Calculated properties

Task: estimate the r²SCAN+rVV10 result for Ge3S4Te2 [P-3m1].
Answer: softest optical mode frequency at q = 0 (negative if unstable) 15.54 cm^-1

Task: estimate the HISS result for CoS [P4/nmm].
Answer: largest atomic spin magnetic moment 0.720 μ_B

Task: estimate the SCAN+rVV10 result for Al5As2P3 [R3m] (+1.5% biaxial strain in the (0001) plane).
Answer: atomic volume 21.7 Å³/atom

Task: estimate the r2SCAN result for Al3Te2Se [C2/m].
Answer: D(E) averaged from about 0.4 eV below to about 0.4 eV above EF 0.380 states/eV per atom and maximum zone-centre vibrational frequency of the computational cell 291.5 cm^-1

Task: estimate the LDA result for ordered Cd0.75Hg0.25SnSe [P3m1].
Answer: D(E) averaged from about 0.4 eV below to about 0.4 eV above EF 0.325 states/eV per atom

Q: What does optPBE-vdW give for In6NP4As [P3m1] (at 1 GPa) (remark: without LO-TO splitting)?
A: The maximum zone-center phonon frequency (no LO-TO splitting) is 467 cm^-1.

Q: What does PET-MAD-S 1.6 (machine-learned potential) give for Al6P3AsSb2 [P3m1] (-0.5% strain applied along the [0001] axis)?
A: The average lattice thermal conductivity at 300 K is 24.72 W m-1 K-1, the lattice thermal conductivity κ⊥ (normal to c) at 300 K is 31.41 W m-1 K-1, the κph ∥ c at 300 K is 11.36 W m-1 K-1 and the directionally averaged lattice thermal conductivity at 300 K without isotope scattering is 24.89 W m-1 K-1.

Measurements on unstrained Li2O (Fm-3m) find an optical gap of 6.6 eV (optical absorption).
Task: estimate the HSE06 result for alpha-Li2O (+2.4% [110] uniaxial strain, lateral dimensions fixed).
Answer: calculated E_gap 6.51 eV

Task: estimate the M06-SX result for In2Ga2P3As [Cmm2].
Answer: calculated E_gap 1.57 eV

Task: estimate the PET-MAD-S 1.6+D3(BJ) (machine-learned potential) result for ordered In0.5Ga0.5Se [P3m1] (external pressure of 2 GPa).
Answer: atomic volume 25.3 Å³/atom

Q: What does HSE06 give for Cs2HgTe [Fm-3m]?
A: The calculated smallest direct gap is 2.648 eV.

Experimentally, Ga2S3 (Cc) has a volume of 21.34 Å³/atom (294 K, diffraction).
Task: estimate the SevenNet-0 (machine-learned potential) result for α′-Ga2S3 [Cc].
Answer: atomic volume 22.6 Å³/atom

Task: estimate the MACE-MPA-0 (machine-learned potential) result for Mn2Fe2PdPt [P2/m] (remark: not the ground state).
Answer: formation enthalpy 0.03 eV atom⁻¹

Task: estimate the r2SCAN result for Ba2AuAs [Fm-3m] (at the lattice parameters of Ba2AuSb) (remark: without LO-TO splitting).
Answer: maximum zone-center phonon frequency (no LO-TO splitting) 78 cm^-1

Task: estimate the r2SCAN result for CsBrF [I4/mmm].
Answer: formation enthalpy -2.04 eV atom⁻¹

Task: estimate the PBEsol result for Ag2CdSiSe4 [I-42m] (+0.5% strain applied along the [001] axis).
Answer: strain energy Es 0.057 meV/atom and tension-positive uniaxial stress 0.147 GPa

Q: What does PBEsol give for La6Tl3In [Pmm2]?
A: The atomic volume is 31.1 Å³/atom.

Task: estimate the MACE-MPA-0 (machine-learned potential) result for Ba2FeLi [R3m].
Answer: formation enthalpy 0.44 eV atom⁻¹

Task: estimate the r²SCAN+D3(BJ) result for Ra4AsP3H4 [R3m].
Answer: hole conductivity effective mass (directional harmonic mean) 0.356 m_e

Task: estimate the r²SCAN+rVV10 result for HfZrNbTe6 [P3m1] (ε_biax = +1.6% in the (0001) plane, all other strains zero).
Answer: D(E) averaged from about 0.2 eV below to about 0.2 eV above EF 0.425 states/eV per atom, strain energy Es 4.991 meV/atom and mean in-plane stress σ∥ (positive = tensile) 1.622 GPa

Q: What does r2SCAN give for Y2O2Te [P-3m1]?
A: The calculated E_gap is 1.07 eV.

Experimentally, unstrained In0.5Ga0.5P (alloy, F-43m) has a band gap of 1.9 eV (295 K).
Q: What does DSH give for ordered In0.5Ga0.5P [P3m1] (-2.25% strain applied along the [1-100] axis)?
A: The calculated smallest direct gap is 1.504 eV.

Task: estimate the r²SCAN+SOC result for Ca4YScS6 [C2/m].
Answer: calculated E_gap 0.00 eV

Q: What does r2SCAN give for ordered Ti0.5Zr0.5SnAs [P4mm]?
A: The density ρ is 6.988 g cm⁻³, the ⟨dNN⟩ is 2.744 angstrom, the unit cell dimension a is 3.884 angstrom, the unit cell dimension c is 8.290 angstrom and the average of the 5 shortest interatomic distances from the As site is 2.826 angstrom.